Compound  Symmetry  Case  Functional  Remark  Result  experiment
Mg$_{3}$PtPd$_{2}$Ga$_{3}$  P-62m, No. 189  -  r2SCAN  -  cell parameter a 6.929 Å; c lattice constant 3.636 Å; calculated density 7.577 g/cc; avg. NN distance r$_{NN}$ 2.642 Å; shortest interatomic distance d$_{min}$ 2.579 Å  -
Fe$_{5}$Pt$_{3}$Pd$_{2}$  P4/mmm, No. 123  -  PBEsol  -  cell parameter a 2.680 Å; c lattice constant 18.56 Å; calculated density 13.42 g/cc; avg. NN distance r$_{NN}$ 2.651 Å; shortest interatomic distance d$_{min}$ 2.650 Å  -
Mn2AuN  R-3m  -  PBEsol  -  cell parameter a 2.867 Å; c lattice constant 19.22 Å; calculated density 11.68 g/cc; avg. NN distance r$_{NN}$ 2.140 Å; shortest interatomic distance d$_{min}$ 1.936 Å  -
YIn2SnSe4  P2/m  Bi substituting for Sn, 1 in 4  r2SCAN  -  cell parameter a 7.435 Å; unit-cell edge length b 4.165 Å; c lattice constant 7.601 Å; mean dopant–neighbour distance over the 6 closest atoms 3.004 Å; volume change per atom 1.846 %  -
PtNi$_{3}$Zn$_{4}$  Pmmm, No. 47  -  r2SCAN  -  cell parameter a 3.358 Å; unit-cell edge length b 3.834 Å; c lattice constant 7.641 Å  -
Mn$_{3}$FeSi$_{4}$  R3, No. 146  -  r2SCAN  -  cell parameter a 6.420 Å; c lattice constant 7.796 Å  -
ScIn$_{2}$N$_{3}$  Immm, No. 71  -  r2SCAN  -  cell parameter a 3.262 Å; unit-cell edge length b 4.643 Å; c lattice constant 9.692 Å  -
W2V2S5Se3  No. 156  P replacing S (P_{S}) (site 1 of 5), doped with 20% phosphorus  r2SCAN+D3(BJ)  -  cell parameter a 3.235 Å; c lattice constant 24.58 Å; mean dopant–neighbour distance over the 3 closest atoms 2.335 Å; volume change per atom -0.587 %  -
Y$_{2}$PdAg  Fm-3m, No. 225  Au$_{\mathrm{Ag}}$, 1 in every 8 substituted  r2SCAN  -  cell parameter a 7.112 Å; mean dopant–neighbour distance over the 8 closest atoms 3.058 Å; volume change per atom -0.141 %  -
Bi3Se4  R-3m  Zr substituting for Bi (site 2 of 2), 1 in 12  r2SCAN+D3(BJ)  -  cell parameter a 4.327 Å; c lattice constant 37.36 Å; mean dopant–neighbour distance over the 6 closest atoms 2.759 Å; volume change per atom -1.015 %  -
Ti$_{8}$In$_{19}$Hg  Cmmm, No. 65  -  r2SCAN  -  cell parameter a 14.17 Å; unit-cell edge length b 14.21 Å; c lattice constant 5.965 Å  -
URh2Ge2  Cmme, no. 67  -  PBEsol  not the ground state  cell parameter a 5.835 Å; unit-cell edge length b 5.840 Å; c lattice constant 10.01 Å  -
Pd$_{5}$ZnBi  P4/mmm, No. 123  -  r2SCAN  -  cell parameter a 3.947 Å; c lattice constant 7.660 Å  -
ScGaO$_{3}$  P6$_{3}$/mmc, No. 194  -  PBEsol  -  cell parameter a 3.298 Å; c lattice constant 12.22 Å; calculated density 4.693 g/cc; avg. NN distance r$_{NN}$ 2.031 Å; shortest interatomic distance d$_{min}$ 1.904 Å  -
Pb$_{7}$SSe$_{2}$Te$_{4}$  P1, No. 1  -  PBEsol  -  cell parameter a 4.437 Å; unit-cell edge length b 9.916 Å; c lattice constant 10.81 Å  -
wadsleyite (Mg$_{2}$SiO$_{4}$)  Imma, No. 74  Se$_{\mathrm{Si}}$, 1 in every 4 substituted  HSE06  -  cell parameter a 5.675 Å; unit-cell edge length b 12.00 Å; c lattice constant 8.203 Å; mean dopant–neighbour distance over the 4 closest atoms 1.888 Å; volume change per atom 4.015 %  -
Rh$_{3}$AlPt$_{23}$  Imm2, No. 44  -  r2SCAN  -  cell parameter a 8.314 Å; unit-cell edge length b 11.75 Å; c lattice constant 8.313 Å  -
ordered SrGa$_{1.5}$Al$_{0.5}$  P-6m2, No. 187  -  r2SCAN  -  cell parameter a 4.349 Å; c lattice constant 9.597 Å  -
In$_{4}$GaAlP$_{6}$  P3m1, No. 156  Se$_{\mathrm{P}}$ (site 4 of 6), 1 in every 18 substituted  r2SCAN  -  cell parameter a 4.097 Å; c lattice constant 19.93 Å; mean dopant–neighbour distance over the 4 closest atoms 2.611 Å; volume change per atom 1.079 %  -
D019 WIr3  P63/mmc  -  r2SCAN  -  cell parameter a 5.520 Å; c lattice constant 4.404 Å; calculated density 21.73 g/cc; avg. NN distance r$_{NN}$ 2.717 Å; shortest interatomic distance d$_{min}$ 2.717 Å  a = 5.496, c = 4.39 Å (diffraction)
MgLa$_{2}$Zn$_{4}$In$_{3}$  C222, No. 21  Pb$_{\mathrm{In}}$ (4-fold site), 1 in every 9 substituted  r2SCAN  -  cell parameter a 6.363 Å; unit-cell edge length b 6.367 Å; c lattice constant 11.31 Å; mean dopant–neighbour distance over the 4 closest atoms 2.810 Å; volume change per atom 0.505 %  -
SrScCuTe$_{3}$  Cmcm, No. 63  -  HSE06  -  cell parameter a 4.264 Å; unit-cell edge length b 14.37 Å; c lattice constant 10.94 Å; calculated density 5.739 g/cc; avg. NN distance r$_{NN}$ 2.801 Å; average bond length from Cu to its 4 closest atoms 2.628 Å  -
Sr$_{2}$MgPd$_{4}$Sb$_{3}$  P-4m2, No. 115  Bi$_{\mathrm{Sb}}$ (5-fold site), 6.67% Bi-doped  r2SCAN  -  cell parameter a 4.596 Å; c lattice constant 10.86 Å; mean dopant–neighbour distance over the 5 closest atoms 2.822 Å; volume change per atom 0.491 %  -
ordered Mg$_{0.4}$Cd$_{0.6}$S$_{0.4}$Se$_{0.6}$  Cm, No. 8  Be$_{\mathrm{Mg}}$ (next to 1 S and 3 Se), 1 in every 6 substituted  r2SCAN  -  cell parameter a 21.68 Å; unit-cell edge length b 4.169 Å; c lattice constant 5.868 Å; mean dopant–neighbour distance over the 4 closest atoms 2.258 Å; volume change per atom -2.756 %  -
La2PdZnAs2O2  P-4m2  Sn substituting for As, 1 in 8  r2SCAN  -  cell parameter a 4.122 Å; c lattice constant 9.009 Å; mean dopant–neighbour distance over the 4 closest atoms 2.660 Å; volume change per atom 1.726 %  -
KCd2F5  Immm  -  r2SCAN  -  cell parameter a 3.482 Å; unit-cell edge length b 5.677 Å; c lattice constant 11.81 Å  -
HfPdAu$_{2}$  Pmmn, No. 59  -  r2SCAN  -  cell parameter a 4.798 Å; unit-cell edge length b 5.728 Å; c lattice constant 5.016 Å; calculated density 16.35 g/cc; avg. NN distance r$_{NN}$ 2.826 Å; shortest interatomic distance d$_{min}$ 2.825 Å  -
Nb$_{5}$V  C2/m, No. 12  -  r2SCAN  -  cell parameter a 10.29 Å; unit-cell edge length b 3.261 Å; c lattice constant 6.505 Å; calculated density 8.261 g/cc; avg. NN distance r$_{NN}$ 2.784 Å; β (conventional cell) 108.3 degrees  -
ordered SrPd$_{2}$Ge$_{1.5}$Si$_{0.5}$  P-4m2, No. 115  Cu$_{\mathrm{Pd}}$ (site 3 of 3), 1 in every 16 substituted  r2SCAN  -  cell parameter a 4.346 Å; c lattice constant 10.26 Å; mean dopant–neighbour distance over the 5 closest atoms 2.437 Å; volume change per atom -0.577 %  -
AgBSe$_{2}$  P-1, No. 2  -  HSE06+D3  -  cell parameter a 4.521 Å; unit-cell edge length b 7.062 Å; c lattice constant 7.097 Å; calculated density 4.585 g/cc; avg. NN distance r$_{NN}$ 2.076 Å; mean interlayer d-spacing 6.053 Å  -
TiO$_{2}$-II  -  Ca$_{\mathrm{Ti}}$, 1 in every 8 substituted  PBEsol  -  cell parameter a 4.603 Å; unit-cell edge length b 5.589 Å; c lattice constant 5.011 Å; mean dopant–neighbour distance over the 6 closest atoms 2.256 Å; volume change per atom 5.954 %  -
TiRu$_{2}$Pt$_{2}$Al$_{3}$  P4mm, No. 99  Au$_{\mathrm{Ru}}$ (next to 4 Al, 1 Pt, 5 Ru and 4 Ti), 1 in every 8 substituted  r2SCAN  -  cell parameter a 3.100 Å; c lattice constant 11.87 Å; mean dopant–neighbour distance over the 14 closest atoms 2.870 Å; volume change per atom 1.127 %  -